DFT results

According to PBE+D3(BJ), Nb4S3Se5 (P3m1) has a lattice constant a of 3.379 Å and a lattice constant c of 23.80 Å.
At the DFT-LDA level, a sheet of Sc$_2$Te$_3$ (R$\bar{3}$m) (3 layers) shows an ionization energy of 5.23 eV.
According to HSE06@PBE, a sheet of 2H-MoTe2 (P63/mmc) (1 layer) has a computed smallest direct gap of 1.671 eV. Measurements on bulk MoTe2 (P63/mmc) find a smallest direct gap of 1.06 eV (spectroscopic ellipsometry).
According to GGA-PBEsol, 2H-GaP has a formation energy of -0.40 eV per atom. Measurements on GaP (sphalerite, F-43m) find a formation enthalpy of -24.4 kcal/mol (298 K, dissociation pressure).